{"formula": "C9F5N", "sg": "P-1, no. 2", "xc": "RS-DDH", "remark": "doubtful: the k-mesh, or the interpolation on it, may be too coarse", "theoretical minimum direct band gap [eV]": 5.722}
{"formula": "wolframite InTaO4", "case": "+2% biaxial strain in the (010) plane, other dimensions held", "xc": "mBJ", "remark": "doubtful", "orientationally averaged effective hole mass (harmonic average) [m0]": 2.512}
{"formula": "C7H3F2As", "sg": "P2_1/m, no. 11", "xc": "vdW-DF2", "orientationally averaged effective hole mass (harmonic average) [m0]": 2.709}
{"formula": "HfPd", "sg": "P4/nmm, no. 129", "xc": "PET-MAD-S 1.6 (machine-learned potential)", "bulk elastic modulus [GPa]": 116}
{"formula": "Hf3Ge2", "sg": "P4/mbm, no. 127", "case": "-1.2% biaxial strain in the (001) plane", "xc": "rSCAN", "D(E) averaged from about 0.2 eV below to about 0.2 eV above E_F [states/eV per atom]": 0.593}
{"formula": "MgGa", "sg": "C2/m, no. 12", "case": "+0.8% uniaxial strain along [001]", "xc": "vdW-DF-cx", "V/N [Å^3/atom]": 19.7, "experiment": "unstrained MgGa (I41/a): volume 19.16 Å³/atom (diffraction)"}
{"formula": "Ba2CaNbS6", "sg": "C2/m", "xc": "SevenNet-0 (machine-learned potential)", "remark": "without LO-TO splitting", "top zone-centre optical mode [cm⁻¹]": 394}
{"formula": "Sr2Pd4As3", "sg": "I-4m2, no. 119", "case": "-0.5% biaxial strain in the (001) plane", "xc": "r2SCAN", "theoretical band gap E_g [eV]": 0.00}